DFT results

V4NbZr [No. 216], Ta(V), substituted fraction x = 1/16
functional: HSE06 hybrid DFT
density of states within about 0.4 eV of the Fermi level: 1.181 states/eV per atom

TaMgCaN3 [No. 11]
functional: HSE06 hybrid DFT
computed band gap: 1.91 eV

RuNi8 [I4/mmm], (110) surface, 10.5 Å film
functional: r2SCAN meta-GGA
mean distance to the nearest neighbour: 2.434 Å
distance between the film's outermost nuclei: 8.792 Å
shortest distance between two atoms: 2.404 Å

CrTa4 (1 0 0) [No. 87], 7.2 Å slab
functional: r²SCAN+rVV10
work function: 4.09 eV

Ga2PAs [No. 26], v(Ga)^{0} (site 3 of 4), supercell size: 32 atoms
functional: HSE06 hybrid DFT
computed widest gap near the Fermi level: 1.344 eV
measured: undoped Ga2PAs (alloy, F-43m): band gap = 2.0 eV (300 K)

Co4Ni8Cu [C2/m]
functional: r2SCAN meta-GGA
density of states within about 0.4 eV of the Fermi level: 0.985 states/eV per atom
spin polarisation near the Fermi level: -71.57 %
largest spin moment on one atom: 2.080 μB

Cd2HgZn2Te5 [Cm]
functional: r2SCAN meta-GGA
lattice constant a: 7.807 Å
lattice constant b: 4.507 Å
lattice constant c: 18.70 Å

HfPbO3 (0 1 0) [No. 11], 5.1 Å slab
functional: HSEsol
computed smallest direct gap: 4.357 eV
measured: bulk HfPbO3 (perovskite, Pbam): band gap = 3.4 eV (optical measurement)